First-principles data

Calculations on NbCo4Pt (space group F-43m, cubic) (biaxial ε∥ = +3%, (001) plane) with r2SCAN yield a computed energy band gap of 0.00 eV. Calculations on ordered Ga0.2In0.6Al0.2N (space group R3m, rhombohedral) (-0.75% [11-20] uniaxial strain) with HISS yield a computed energy band gap of 1.84 eV. With HSEsol, we obtain for Co2Pd2Cu3 (space group Imm2) a computed energy band gap of 0.00 eV. With LDA, we obtain for GaAl4NAs4 (space group Imm2, orthorhombic) a computed energy band gap of 0.00 eV. With HSE06, we obtain for ordered Mg0.25Zn0.25Hg0.5Se0.25Te0.75 (space group Amm2, orthorhombic) a computed energy band gap of 0.96 eV. Calculations on Sn2Si4C3Ge3 (space group Pmm2, orthorhombic) (biaxial ε∥ = +1%, (010) plane) with TPSS yield a computed energy band gap of 0.00 eV. Calculations on Ru6Co4CuNi (space group P3m1, trigonal) with HSE06 yield a computed energy band gap of 0.00 eV. Calculations on W3NP (space group I4/mcm, tetragonal) with PBEsol yield a computed energy band gap of 0.00 eV. With optB88-vdW, we obtain for SrPtGa6 (space group P4/mmm, tetragonal) a computed energy band gap of 0.00 eV. With PBEsol+DMFT, we obtain for Mg2Al2MnS6 (space group C2/m, monoclinic) a computed energy band gap of 1.85 eV. With HSE06, we obtain for ilmenite-type CdTiO3 a computed energy band gap of 4.66 eV. When CdTiO3 (R-3) is measured, the band gap is 4.03 eV (film, 174.85 nm, UV-Vis transmission). With rev-vdW-DF2, we obtain for C28H14Cl2N4 (space group P-1, triclinic) (remark: doubtful: the gap is so narrow that the bands may be crossed or inverted) a computed energy band gap of 0.11 eV. With rMGGAC, we obtain for Ag2ZnSiSe2Te2 (space group C2, monoclinic) a computed energy band gap of 1.34 eV. Calculations on ZnO (space group I4/m) with HSE06 yield a computed energy band gap of 2.77 eV. In the lab, ZnO (phase not stated) shows a band gap of 3.35 eV (bulk literature value). Calculations on SnO2 (space group Pbca, orthorhombic) with r2SCAN (remark: doubtful: two programs disagree under PBEsol) yield a computed energy band gap of 1.98 eV. As measured, SnO2 (P42/mnm) has a band gap of 3.5 eV (approximate). Calculations on Sc4SbTe4 (space group C2/m, monoclinic) (-2% [001] uniaxial strain) with r2SCAN+SOC yield a computed energy band gap of 0.00 eV. With HSE06, we obtain for Al8Sn (space group I4/mmm, tetragonal) a computed energy band gap of 0.00 eV. Calculations on ordered Cd0.25Mg0.75S0.625Te0.375 (space group P3m1, trigonal) (ε_biax = +1% in the (0001) plane, all other strains zero) with HSE06 yield a computed energy band gap of 1.40 eV. Calculations on Zr2NbReS8 (space group Imm2) (+1.5% uniaxial strain along [001], other dimensions held) with GFN1-xTB (tight binding) yield a computed energy band gap of 0.19 eV. Calculations on KCdInCl6 (space group P312, trigonal) with HSE06 yield a computed energy band gap of 5.07 eV. With PBEsol, we obtain for ordered In3P0.5Sb1.5Bi (space group Cm, monoclinic) (+1% [001] uniaxial strain) a computed energy band gap of 0.00 eV. Calculations on MoPt3NiSi7 (space group Pmm2, orthorhombic) with MS2 yield a computed energy band gap of 0.00 eV. Calculations on AuCl3 (space group P21/c) (at 8 GPa) with HSE06+D3(BJ) yield a computed energy band gap of 1.96 eV. With HSE06+D3(BJ), we obtain for HfZrMoS6 (space group P312) a computed energy band gap of 0.00 eV. Calculations on C10H5ClF2P2OS (space group P-1, triclinic) with HSE06+D3(BJ) yield a computed energy band gap of 2.95 eV. Calculations on PbHg3Te4 (space group Cm, monoclinic) with HSE06 (remark: doubtful: a label or description may not fit the structure that was computed) yield a computed energy band gap of 0.00 eV. Calculations on KRbLiHgF6 (space group I-4m2) with r2SCAN yield a computed energy band gap of 0.00 eV. Calculations on ordered In0.375Ga0.625Se0.625S0.375 (space group P3m1, trigonal) (pressurized to 1 GPa) with r2SCAN+D3(BJ) yield a computed energy band gap of 1.23 eV. Calculations on IF5 (space group Cmc21, orthorhombic) (pressurized to 4 GPa) with GW (G₀W₀@r2SCAN) yield a computed energy band gap of 7.97 eV. Calculations on NiCr2TiO6 (space group R3, rhombohedral) with SCAN0 yield a computed energy band gap of 5.21 eV. With r2SCAN+SOC, we obtain for MgLa2MoO6 (space group R-3, rhombohedral) a computed energy band gap of 0.00 eV. Calculations on Zr3Bi2Sb (space group Cmcm, orthorhombic) (-1.5% [010] uniaxial strain) with LDA yield a computed energy band gap of 0.00 eV.